{"formula": "Ba2CoMnO4", "sg": "P-1", "xc": "r2SCAN+U", "calculated band-gap energy [eV]": 1.80}
{"formula": "Th2SbN2", "sg": "I4/mmm", "xc": "r2SCAN+rVV10", "net magnetization [Bohr magnetons per atom]": 0.00}
{"formula": "Cu2ZnSnSe4", "sg": "I-42m, #121", "xc": "r2SCAN+rVV10", "modulus of rigidity [GPa]": 26, "E [GPa]": 70}
{"formula": "Sc3ZrAl2Si4", "sg": "Amm2, #38", "xc": "PBE", "atomic volume [Å³ per atom]": 17.4}
{"formula": "LiPtAl2O4", "sg": "P-3m1, #164", "xc": "PBE", "atomic volume [Å³ per atom]": 9.5}
{"formula": "AlSe", "sg": "P6_3/mmc, #194", "xc": "r2SCAN+rVV10", "atomic volume [Å³ per atom]": 25.0}
{"formula": "CsTaO3", "sg": "Pm-3m, #221", "xc": "r2SCAN", "density [g cm⁻³]": 8.65, "cohesive energy (E_coh) [eV atom⁻¹]": 6.05}
{"formula": "ZrFeAs", "sg": "Pnma, #62", "xc": "r2SCAN", "enthalpy of formation [eV atom⁻¹]": -0.77}
{"formula": "Ag2TiF8", "sg": "P1, #1", "xc": "r2SCAN+U", "largest atom-resolved magnetic moment [μ_B]": 0.50, "net magnetization [T]": 0.00, "E(lowest non-FM order) − E(FM) [meV per magnetic atom]": -25}
{"formula": "Bi2Ge2TeSe4", "sg": "P-3m1", "xc": "HSE06 with spin-orbit coupling", "minimum direct gap minus fundamental gap from HSE06 with spin-orbit coupling [eV]": 0.04, "spin–orbit lowering of the HSE06 gap Eg [eV]": 0.57}
{"formula": "LiMgAgSn", "sg": "F-43m, #216", "xc": "r2SCAN", "density [g cm⁻³]": 5.56, "cohesive energy (E_coh) [eV atom⁻¹]": 2.56, "density of states at the Fermi level [per eV per atom]": 0.13}
{"formula": "CeNi3Si2", "sg": "Cmmm, #65", "xc": "r2SCAN", "enthalpy of formation [eV atom⁻¹]": -0.66}
{"formula": "MgMnB2O5", "sg": "P-1, #2", "xc": "r2SCAN+U", "density [g cm⁻³]": 3.35, "energy above the convex hull of competing phases [meV atom⁻¹]": 0}
{"formula": "LiBeH3", "sg": "C2/c, #15", "xc": "r2SCAN", "enthalpy of formation [eV atom⁻¹]": -0.26}
{"formula": "HfMnH3", "sg": "Cmcm, #63", "xc": "r2SCAN", "density [g cm⁻³]": 9.93, "cohesive energy (E_coh) [eV atom⁻¹]": 3.60, "density of states at the Fermi level [per eV per atom]": 0.14}
{"formula": "KLiTe", "sg": "F-43m, #216", "xc": "r2SCAN", "density [g cm⁻³]": 3.27, "energy above the convex hull of competing phases [meV atom⁻¹]": 187, "cohesive energy (E_coh) [eV atom⁻¹]": 2.65}
{"formula": "Pd2Se3S", "sg": "P-1", "xc": "HSE06", "calculated band-gap energy [eV]": 0.61}
{"formula": "HfIBr2", "sg": "Amm2, #38", "xc": "HSEsol", "enthalpy of formation [eV atom⁻¹]": -1.33}
{"formula": "Ba3Pb4Te5Se2", "sg": "R3m, #160", "xc": "r2SCAN+rVV10", "net magnetization [Bohr magnetons per atom]": 0.00}
{"formula": "TlAcS4", "sg": "P4/nbm, #125", "xc": "r2SCAN", "density [g cm⁻³]": 5.76, "energy above the convex hull of competing phases [meV atom⁻¹]": 52, "cohesive energy (E_coh) [eV atom⁻¹]": 4.06}
{"formula": "MoO3·2H2O", "sg": "P1, #1", "xc": "r2SCAN+U+rVV10", "enthalpy of formation [eV atom⁻¹]": -1.39, "experimental value": "H2MoO4(H2O) (yellow, P21/c): formation enthalpy = -1359.8 kJ/mol, or -1.4093 eV/atom"}
{"formula": "Sc2NiAl2Si4", "sg": "I4/mmm, #139", "xc": "r2SCAN", "density [g cm⁻³]": 3.55, "cohesive energy (E_coh) [eV atom⁻¹]": 4.54, "density of states at the Fermi level [per eV per atom]": 0.31}
{"formula": "BiCdSbO6", "sg": "P312", "xc": "r2SCAN+rVV10", "net magnetization [Bohr magnetons per atom]": 0.00}
{"formula": "MnF3", "sg": "C2/c, #15", "xc": "r2SCAN+U", "atomic volume [Å³ per atom]": 12.7, "experimental value": "volume = 12.55 Å³/atom (diffraction)"}